DFT results

| Crystal | experiment | Functional | Volume [Å³/atom] |
|---|---|---|---|
| L12-ordered Fe$_{3}$Pt | volume 12.97 Å³/atom (diffraction) | EAM (force field) | 11.9 |